## Na4MgAu (space group I422), Mn_Mg center, 1 in 4
GGA-PBEsol results
cell length a: 7.802 Å
lattice constant c: 5.370 Å
doped-site bond distance d_avg, averaged over the 2 nearest neighbours: 2.625 Å
per-atom volume change ΔV/V_0: -1.699 %

## Cu2ZrP2 (space group P-3m1), (0001)-oriented surface, 12.2 Å film
revPBE results
E_vac − E_F: 4.5 eV

## O3-type NaCrS2 (space group R-3m)
GGA-PBEsol results
max. atomic spin moment m_s: 2.726 Bohr magnetons
lab value: ordered moment 3 μB (O3-type layered, rhombohedral, for Cr, quoted experimental value)

## face-centered cubic Au, C_i (q = 0) center, 27-atom cell, from the pure elements
GGA-PBEsol results
remark: doubtful
defect formation enthalpy ΔH_f: 4.4 eV

## MnNiSeTe (space group P3m1), (11-20)-oriented surface, 5.8 Å film
GGA-PBEsol results
net spin moment: 0.6 Bohr magnetons per atom

## InTe (space group P63/mmc), sheet, 2 layers
HSE06@PBE results
calculated band gap E_g: 1.4 eV
lab value: InTe (P63/mmc): band gap 1.8 eV (film, 2 layers, scanning tunnelling spectroscopy)

## Rb2OsBr6 (space group Fm-3m), (111)-oriented surface, 6.0 Å film
WC results
N(E) within ~0.2 eV of E_F: 0.612 states/eV per atom
spin polarization around the Fermi energy: -99.69 %
max. atomic spin moment m_s: 1.306 Bohr magnetons

## KYS2 (space group R-3m), (11-20)-oriented surface, 6.1 Å film
GGA-PBE results
conduction band minimum below the vacuum level: 2.5 eV

## CuAuSn (space group I4/mmm)
GGA-PBEsol results
average volume per atom: 18 A^3/atom

## rocksalt TiN (space group Fm-3m), (001)-oriented surface, 4.2 Å film
GGA-PBE results
N(E) within ~0.2 eV of E_F: 0.576 states/eV per atom

## TiSi2O6 (space group C2)
rigid-ion Morse (force field) results
average volume per atom: 14 A^3/atom

## wurtzite InN, (10-10)-oriented surface, 15.5 Å film
r²SCAN results
ionization potential: 5.2 eV

## AlB5N6 (space group Cm), V_N (q = 0) center (site 1 of 6), 36-atom cell
HSE06@PBE results
calculated largest energy gap near the Fermi level: 1.695 eV
calculated energy separation between the highest filled and lowest empty states: 1.198 eV
total spin magnetic moment of the cell: 1 Bohr magnetons
max. atomic spin moment m_s: 0.051 Bohr magnetons

## NbBiCl (space group P3m1), freestanding sheet, 3 layers
PBE+D3(BJ) results
energy of cleavage: 0.5 J m⁻²

## GaP, film with its surfaces parallel to the (10-10) planes, about 10 Å thick, with As for the outermost P
AM05 results
conduction band minimum below the vacuum level: 3.7 eV

## Cd3SSeTe (space group P3m1), Cd_i (q = 0) center, 36-atom cell
PBE+D3(BJ) results
calculated energy separation between the highest filled and lowest empty states: 0.018 eV

## InBP2 (space group P3m1), (11-20)-oriented surface, 3.6 Å film
GGA-PBEsol results
conduction band minimum below the vacuum level: 4.5 eV

## InGa2Bi3 (space group P3m1)
SCAN results
N(E) within ~0.4 eV of E_F: 0.160 states/eV per atom

## Sn3Si2Ge3 (space group Cm)
GGA-PBEsol results
N(E) within ~0.4 eV of E_F: 0.167 states/eV per atom

## InAlPSb (space group R3m), (11-20)-oriented surface, 8.5 Å film
GGA-PBEsol results
calculated band gap E_g: 1.0 eV

## WS2, neutral S vacancy in a sheet, under +1.2% of biaxial strain in its plane, 36-atom cell
GGA-PBEsol results
conduction band minimum below the vacuum level: 4.4 eV

## CaCu5 (space group P6/mmm)
r²SCAN results
average volume per atom: 15 A^3/atom

## LiFeAs (space group P4/nmm), (100)-oriented surface, 3.8 Å film
r²SCAN results
N(E) within ~0.2 eV of E_F: 0.467 states/eV per atom
spin polarization around the Fermi energy: 46.68 %
max. atomic spin moment m_s: 2.544 Bohr magnetons

## NaAgCl2 (space group P3m1), Cd_Na center (site 2 of 3), 11.1% Cd
vdW-DF-C09 results
remark: doubtful: the moment doesn't fit the electron count, so bands are partly filled on this k-mesh
total spin magnetic moment of the cell: 0.778 Bohr magnetons
max. atomic spin moment m_s: 0.405 Bohr magnetons

## OsGa3 (space group P4_2/mnm), (001)-oriented surface, 10.1 Å film
vdW-DF2 results
calculated band gap E_g: 0.0 eV

## GeS, sheet
GGA-PBEsol results
remark: doubtful: it relaxed to a cell whose proportions differ from the given one's by over 8%
conduction band minimum below the vacuum level: 3.5 eV

## monoclinic ZrO2 (space group P21/c), (001) surface, 8.0 Å film
HSEsol results
remark: doubtful: the cells may differ in a second way, such as a distortion that only some of them made, so their differences needn't come from the stated change
ionization potential: 8.2 eV

## Co2ZrSi2 (space group I4/mmm)
rev-vdW-DF2 results
calculated band gap E_g: 0.0 eV

## NiFe (space group C2/m), (100)-oriented surface, 4.1 Å film
LDA results
remark: doubtful: it includes the strain energy of another functional's geometry
surface energy σ: 2.6 J m⁻²

## CoNiSi4 (space group R-3m), (11-20)-oriented surface, 3.8 Å film
LDA results
E_vac − E_F: 4.8 eV

## AlInGa6Sb8 (space group F-43m)
PET-OMAD-S+D3(BJ) (machine-learned potential) results
average volume per atom: 28 A^3/atom

## CsCl-type AgF
r2SCAN+rVV10 results
remark: doubtful
N(E) within ~0.4 eV of E_F: 0.070 states/eV per atom